- LaAg5Zn7 intermetallic (C2), (100) facet, 4.6 Å thick film: LDA calculated band gap 0.0 eV
- ordered Ta0.2Nb0.8Mo (P4/mmm), neutral Ta on the Mo site (site 3 of 3), 40-atom cell, chemical potentials of the pure elements: r2SCAN formation energy 0.3 eV
- Ge5Si9C2 (Pm), Al substituting for Si (site 4 of 9), 1 in 18: HSE06 calculated gap between filled and empty levels 0.000 eV
- Sc3NiIn2 intermetallic (P4/mmm): PBEsol volume 20 Å³/atom
- Li2CuTaTe4 (P-42m): r2SCAN (remark: doubtful) hole mass (harmonic mean over directions) 1.065 m_e
- Ta2AuAl intermetallic (P4mm): EAM (force field) (remark: doubtful: it relaxed to a cell whose proportions differ from the given one's by over 8%) elastic constant C11 201.6 GPa, elastic constant C12 7.33 GPa, elastic constant C13 78.69 GPa, elastic constant C33 124.5 GPa, elastic constant C44 25.86 GPa
- Ta2Se3 (tantalum selenide) (P2_1/m), (010) facet, 6.7 Å thick film: HSE06 (remark: doubtful: it includes the strain energy of another functional's geometry) surface energy 0.8 J/m2
- ZrAuGa (P-6m2), (11-20) surface, 6.5 Å film: r2SCAN density of states within about 0.2 eV of the Fermi level 0.726 states/eV per atom
- LiBrF4 (I-4), S substitutional on Br, 12.5% S substitution: AM05 net spin moment of the cell 1 μB, largest spin moment on one atom 0.418 μB
- KV2Br6 (potassium vanadium bromide) (P-31m): PBEsol net magnetic moment 0.6 μB/atom
- NbNi3 intermetallic, (0001) slab, approx. thickness 13 Å, Ti instead of the outermost Nb: PBEsol density of states within about 0.2 eV of the Fermi level 0.452 states/eV per atom
- Mg2LaAs2 (magnesium lanthanum arsenide), (10-11) slab, with a thickness of about 10 Å, orientation given in the ordered crystal's own axes: vdW-DF density of states within about 0.2 eV of the Fermi level 0.469 states/eV per atom
- D88 Zr5Si3: optB86b-vdW density of states within about 0.4 eV of the Fermi level 0.543 states/eV per atom
- Y2Pt2Bi (P4/mbm), (100) surface, 15.8 Å film: HSE03+SOC work function 3.3 eV
- BaLaPd2Ga2, (11-20) film, about 9 Å thick, with Pb for the outermost Ga: HISS calculated band gap 0.0 eV
- LaCuSO (R3m): PBEsol0 calculated band gap 3.9 eV; vs expt.: LaCuSO (tetragonal layered LaCuSO-type, P4/nmm): band gap = 3.14 eV (powder, optical absorption edge)